Calculated properties

PBEsol+D3(BJ) gives the CsRbHOCl (010) surface [Cm] (12.9 Å film) an ionization potential of 3.7 eV. DFT (r2SCAN) gives the double perovskite Sr₂InReO₆ (010) surface (8.6 Å film) a surface energy of 1.3 J/m². DFT (r2SCAN) predicts that a neutral H interstitial in antiperovskite Rb3AuO [Pm-3m] (40-atom cell, from the pure elements) has a defect formation energy of 1.0 eV. DFT (PBEsol) predicts that a (100)-oriented slab of Ru₂Co₃ (about 11 Å thick ({211} on the underlying cubic axes), with Fe for the outermost Ru) (remark: doubtful) has a net moment of 0.8 μB per atom. hybrid DFT (HSE06) predicts that the (110) surface of Hf5MoFe4 [P4/mmm] (6.6 Å film) has a calculated band gap of 0.0 eV. DFT (PBEsol) gives the ScPdIn₂ (110) surface [C2/m] (4.5 Å film) a surface energy of 1.1 J/m². DFT (PBEsol) predicts that Ti₆ZnTe₂ [P-62m] has a volume of 17 Å³ per atom. DFT (r2SCAN) predicts that Cs₂TaBr₂I₄ [C2/m] (remark: doubtful: it includes the strain energy of another functional's geometry) has an energy of formation of -1.4 eV per atom. DFT (PBEsol) gives Cs4Ca2Cl4IBr3 [Amm2] a volume of 37 Å³ per atom. vdW-DF3-opt2 predicts that Y-site La in Mg₃Y₃CuZnAl [P-6] (1 in 9) has a density of states within about 0.4 eV of the Fermi level of 0.797 states/eV per atom. HISS predicts that Sc4AgCu [P4/mmm] has a calculated band gap of 0.0 eV. DFT (r2SCAN) predicts that a (010)-oriented slab of Au₂Zn₂Al (about 14 Å thick (on the ordered crystal's own axes), with Ni for the outermost Au) (remark: doubtful: the cells may differ in a second way, such as a distortion that only some of them made, so their differences needn't come from the stated change) has a density of states within about 0.2 eV of the Fermi level of 0.326 states/eV per atom. r²SCAN-L gives Ru-site Sb in Ru₂Al₃ [I4/mmm] (1 in 10) a substitution energy of 3.6 eV. SevenNet-l3i5 (machine-learned potential) predicts that AgZnPS₃O [P1] has a volume of 22 Å³ per atom. hybrid DFT (HSE06) gives Ce4N2Se3 [C2/c] (remark: doubtful) a calculated band gap of 1.1 eV. hybrid DFT (HSE06) predicts that the Pt₅Zn₄Ga (101) surface [P4/mmm] (5.6 Å film) has a density of states within about 0.2 eV of the Fermi level of 0.239 states/eV per atom. DFT (r2SCAN) predicts that the (001) surface of PdAu3Al [C2/m] (18.4 Å film) has a mean distance to the nearest neighbour of 2.613 Å, a distance between the film's outermost nuclei of 17.46 Å and a shortest distance between two atoms of 2.511 Å. DFT (r2SCAN) predicts that La₂ZnAg₇ [Amm2] has an energy of formation of -0.2 eV per atom. HISS+SOC predicts that the Ba₂SrB₂O₆ (100) surface [C2/m] (8.5 Å film) has a calculated band gap of 4.8 eV. DFT (r2SCAN) gives KGaSb₄ [Pnma] a lattice constant a of 10.52 Å, a lattice constant b of 4.252 Å and a lattice constant c of 17.96 Å. In experiments on it, a = 10.347, b = 4.201, c = 17.807 Å (synchrotron powder XRD, on the paper's own axes). DFT (LDA) gives a neutral Al vacancy in MgIrRhAl [F-43m] (32-atom cell, from the pure elements) (remark: doubtful: it includes the strain energy of another functional's geometry) a defect formation energy of 5.7 eV. v2-sregTM gives TaMo₂B₂ [P4/mbm] a calculated band gap of 0.0 eV. DFT (r2SCAN) gives the IrPt (10-11) surface [R-3m] (4.7 Å film) a work function of 5.6 eV. hybrid DFT (HSE06) predicts that a neutral C vacancy (3-fold site) in CaC4O4 [I41/amd] (36-atom cell) has a calculated widest gap near the Fermi level of 3.281 eV, a calculated gap between filled and empty levels of 3.281 eV, a net spin moment of the cell of 2 μB and a largest spin moment on one atom of 0.711 μB.